Calculated properties

formula  space group  case  functional  remark  result  experiment
trigonal ScCu2GaO4  P-3m1  under biaxial strain of +3% in the (0001) plane, other dimensions fixed  PBEsol+U  -  calculated bandgap energy 0.72 eV  -
trigonal Al6N5P  P3m1  -  PBE  -  density of states within about 0.4 eV of the Fermi energy 0.073 states/eV per atom  -
triclinic In2GaAl3P2N4  P1  under biaxial strain of +3.6% in the (001) plane, other dimensions fixed  PBE  -  me* 0.12 m_0  -
monoclinic MoSeTe  Pm  +0.5% strain applied along the [001] axis  rev-vdW-DF2  -  total energy per atom referenced to zero strain 0.035 meV atom⁻¹; stress along the uniaxial loading direction (positive for tension) 0.218 GPa  -
cubic KCdF3  Pm-3m  at 6 GPa  PBEsol  -  V/N 15.5 A^3/atom  KCdF3 (Pnma) at ambient pressure: volume = 16.13 Å³/atom (diffraction)
2H-SiC  -  initially wurtzite  r2SCAN  -  calculated min. direct gap 4.487 eV  SiC (3C, F-43m): smallest direct gap = 6.0 eV (298 K)
hexagonal Li4CuAsF3  P6/mmm  -  PBEsol  -  cell parameter a 5.163 Å; lattice constant c 4.922 Å; ρ 3.263 g/cm³; mean nearest-neighbour (NN) spacing 1.987 Å; minimum first-shell distance around As 2.461 Å; maximum distance from As to its first-shell neighbors 2.461 Å  -
bcc Fe  Im-3m  +4.5% biaxial strain in the (111) plane  revPBE  -  density of states within about 0.2 eV of the Fermi energy 0.889 states/eV per atom; avg. Fermi velocity vF 4.053 10⁵ m/s; spin polarization around the Fermi energy 36.41 %; largest on-site spin moment 2.289 μ_B  unstrained Fe (bcc, Im-3m): ordered moment = 2.22 μB (for Fe, polarised neutron diffraction)
C16 Zr2Ni  -  ε_biax = +0.8% in the (001) plane  BLYP  -  V/N 19.2 A^3/atom  unstrained Zr2Ni (I4/mcm): volume = 18.32 Å³/atom (diffraction)
trigonal FeNi2O3  P-3m1  -  CHGNet 0.3.0 (machine-learned potential)  without LO-TO splitting  highest-frequency Γ mode without LO–TO splitting 379 cm^-1  -
Y2Te2S  -  sheet  PBE+rVV10L  -  electron affinity (EA) 5.00 eV  -
orthorhombic BaSi  Cmcm  -  SevenNet-0 (machine-learned potential)  -  V/N 31.8 A^3/atom  volume = 30.97 Å³/atom (diffraction)
tetragonal Sr2HfSnO6  P4/mmm  -  HSEsol  -  calculated bandgap energy 5.57 eV  -
WMoS2Se2  -  freestanding sheet  Stillinger-Weber (force field)  without LO-TO splitting  highest-frequency Γ mode without LO–TO splitting 466 cm^-1  -
fluorite-type CoSi2  Fm-3m  -3% biaxial strain in the (001) plane  PBEsol  -  lowest optical phonon frequency at Γ (imaginary shown as negative) 317.3 cm^-1  -
trigonal In3PAsSb  P3m1  -  PBE  doubtful  isotropic shear modulus μ (Hill approximation) 20.86 GPa; Young's modulus (Voigt–Reuss–Hill average) 54.39 GPa; elastic stiffness coefficient c11 75.18 GPa; elastic stiffness coefficient c12 36.41 GPa; elastic stiffness coefficient c13 25.39 GPa; elastic stiffness coefficient c33 90.75 GPa  -
tetragonal FeCoNi  I4mm  -  PBE  -  density of states within about 0.2 eV of the Fermi energy 1.223 states/eV per atom; avg. Fermi velocity vF 1.873 10⁵ m/s; spin polarization around the Fermi energy -76.48 %; largest on-site spin moment 2.734 μ_B  -
rhombohedral ZnGeN2  R3m  under +2.25% shear between [11-20] and [1-100]  PBE+D2  doubtful: the gap is so narrow that the bands may be crossed or inverted  calculated min. direct gap 0.039 eV  unstrained ZnGeN2 (Pna21): band gap = 3.4 eV (direct)
orthorhombic CuBiO2  Immm  ε_biax = -2.25% in the (010) plane  vdW-DF-C09  doubtful  harmonic mean of the directional hole effective masses 1.356 m_0  -
delta-WN  -  -  r2SCAN  -  elastic stiffness coefficient c13 282.9 GPa; elastic stiffness coefficient c33 732.5 GPa; elastic stiffness coefficient c44 129.1 GPa; ν_VRH 0.302; polycrystalline longitudinal elastic wave velocity vl 6.319 km/s; aggregate shear-wave velocity VS 3.362 km/s  -
cubic CaH2  Fm-3m  -  PET-OMat-S+D3(BJ) (machine-learned potential)  -  V/N 12.8 A^3/atom  CaH2 (Pnma): volume = 11.98 Å³/atom (diffraction)
cubic Sr4TiCr6O16  I-43m  -  PBE+U  -  cell parameter a 10.07 Å  -
hexagonal LiIO3  -  +3% strain applied along the [0001] axis  PET-OMat-S+D3(BJ) (machine-learned potential)  -  total energy per atom referenced to zero strain 1.885 meV atom⁻¹; stress along the uniaxial loading direction (positive for tension) 1.578 GPa  -
monoclinic Ge3SiO8  C2/m  -2.4% strain applied along the [100] axis  PBE  -  calculated min. direct gap 2.499 eV  -